1. Ga2AlBAs4 (Pmm2): r2SCAN+D3(BJ) atomic volume 24.0 Å³ per atom
2. In4Te2SeS (P3m1): PET-OMat-S+D3(BJ) (machine-learned potential) (remark: without LO-TO splitting) maximum zone-center phonon frequency (no LO-TO splitting) 231 cm^-1
3. AgSbSe2 (#123), +0.75% uniaxial strain along [110]: DFT (LDA) atomic volume 22.8 Å³ per atom
4. Al4PAsSb2 (I-4): WC calculated band gap Eg 1.08 eV
5. Fe3Co4Pd5 (Pmmm): MACE-MPA-0 (machine-learned potential) K0 172 GPa
6. face-centered cubic Tl: LAK DOS within ~0.2 eV of EF 0.834 states/eV per atom, average Fermi velocity 8.724 10⁵ m/s
7. Sn2BiTaO6 (#148): DFT (r2SCAN) hole eff. mass (directional harmonic avg.) 0.582 m₀
8. SnSe2 (#136): MACE-MPA-0 (machine-learned potential) atomic volume 28.3 Å³ per atom [experimental value: SnSe2 (P-3m1): volume = 25.64 Å³/atom (diffraction)]
9. ScGaTe2H2 (#25): DFT-PBE (remark: doubtful: it includes the strain energy of another functional's geometry) formation energy per atom -0.31 eV/atom
10. CdSn2ZnO4 (#99), at 3 GPa: PBE+D3(BJ) atomic volume 15.0 Å³ per atom
11. RuCuCo (Imm2): PET-OMat-S (machine-learned potential) minimum optical phonon frequency ω_min at the Γ point (imaginary modes negative) 165.2 cm^-1
12. GeSnSSe (P4/mmm): MACE-MPA-0 (machine-learned potential) (remark: without LO-TO splitting) maximum zone-center phonon frequency (no LO-TO splitting) 127 cm^-1